Simulation summary

Q: What does GW (G₀W₀@PBE) give for ScInAlN3 (P3m1, no. 156)?
A: The theoretical energy gap is 2.83 eV.

Task: estimate the DFT (r2SCAN) result for TaVW2 (P4/mmm, no. 123).
Answer: theoretical energy gap 0.00 eV

Q: What does GW (G₀W₀@PBE) give for Rb2PtC2 (P-3m1) (+3% biaxial strain in the (0001) plane)?
A: The theoretical energy gap is 1.29 eV.

Task: estimate the DFT (LDA) result for rhombohedral Al4C3 (R-3m).
Answer: theoretical energy gap 1.29 eV
Experimentally, it has a band gap of 2.0 eV (approximate value).

Q: What does hybrid DFT (HSE06) give for LT-TiPtGe (at 6 GPa)?
A: The theoretical energy gap is 1.75 eV.

Task: estimate the DFT (PBE) result for zinc-blende CdTe (F-43m, no. 216) (+2.4% biaxial strain in the (001) plane).
Answer: theoretical energy gap 0.42 eV
Experimentally, unstrained CdTe (F-43m) has a band gap of 1.5 eV (bulk).

Q: What does SCAN give for B1 NaCl (at 8 GPa)?
A: The theoretical energy gap is 6.97 eV.
In the lab, NaCl (Fm-3m) at ambient pressure shows a band gap of 8.6 eV (298 K).

Task: estimate the SCAN result for GaAu (P4/nmm, no. 129).
Answer: theoretical energy gap 0.00 eV
Experimentally, GaAu (B31, Pnma) has a band gap of 0 eV (a metal, no gap).

Q: What does PW91 give for RuAl (P3m1, no. 156) (on the lattice of AgAl)?
A: The theoretical energy gap is 0.00 eV.
Experimentally, unstrained RuAl (Pm-3m) has a band gap of 0 eV (metallic, no gap).

Task: estimate the DFT (LDA) result for B2AlP2Sb (I-4m2, no. 119).
Answer: theoretical energy gap 0.15 eV

Q: What does HSE06@PBE give for InAlPAs (Pmm2, no. 25) (-0.5% biaxial strain in the (001) plane)?
A: The theoretical energy gap is 1.74 eV.

Q: What does DFT (LDA) give for BaCd2As2 (P-3m1, no. 164) (on the lattice of BaCd2P2)?
A: The theoretical energy gap is 0.44 eV.
In experiments on unstrained BaCd2As2 (P-3m1), the band gap is 0.73 eV (powder, photoluminescence).

Q: What does DFT (r2SCAN) give for V2C (P-3m1) (on the lattice of Nb2C)?
A: The theoretical energy gap is 0.00 eV.
In experiments on unstrained VC0.5 (alloy, orthorhombic, Pbcn), the band gap is 0 eV (a metal, no gap).

Q: What does r2SCAN+D3(BJ) give for CsK3I4 (Pm-3m)?
A: The theoretical energy gap is 4.42 eV.

Task: estimate the GW (G₀W₀@PBE) result for InAlP2 (P3m1) (-1.6% biaxial strain in the (0001) plane).
Answer: theoretical energy gap 1.96 eV
Experimentally, Al0.5In0.5P (alloy, F-43m) has a smallest direct gap of 2.61 eV (film, 6e+17 carriers per cm³, p-type cladding layer in laser structure, photoreflectance).

Task: estimate the HSE06@PBE result for MgGeN2 (P3m1, no. 156) (-0.75% biaxial strain in the (0001) plane).
Answer: theoretical energy gap 1.55 eV
Experiment gives MgGeN2 (Pna21) a band gap of 4.28 eV (film, optical transmittance).

Q: What does DFT (LDA) give for Li2PtGa (F-43m, no. 216) (on the lattice of Li2PtAl)?
A: The theoretical energy gap is 0.00 eV.

Task: estimate the DFT (PBEsol) result for SiSn (P-6m2) (remark: doubtful: the gap is so narrow that the bands may be crossed or inverted).
Answer: theoretical energy gap 0.06 eV

Q: What does GW (G₀W₀@PBE) give for GaAlAs2 (P3m1, no. 156) (at 8 GPa)?
A: The theoretical energy gap is 1.74 eV.

Task: estimate the GW (G₀W₀@PBE) result for ZB GaAs.
Answer: theoretical energy gap 1.00 eV
In the lab, it shows a band gap of 1.43 eV (zincblende).

Task: estimate the hybrid DFT (HSE06) result for B2NAs (P-4m2, no. 115) (+2% biaxial strain in the (100) plane, other dimensions held).
Answer: theoretical energy gap 0.74 eV

Q: What does DFT (LDA) give for MgZn2O3 (I4/mmm, no. 139)?
A: The theoretical energy gap is 1.57 eV.
When MgZn2O3 (alloy, P63mc) is measured, the band gap is 3.99 eV (film, optical transmission).

Task: estimate the DFT (r2SCAN) result for ε-ZrH2 (I4/mmm, no. 139).
Answer: theoretical energy gap 0.00 eV

Task: estimate the HSE06@PBE result for BeZnSe2 (R3m, no. 160) (+1.5% biaxial strain in the (0001) plane).
Answer: theoretical energy gap 3.35 eV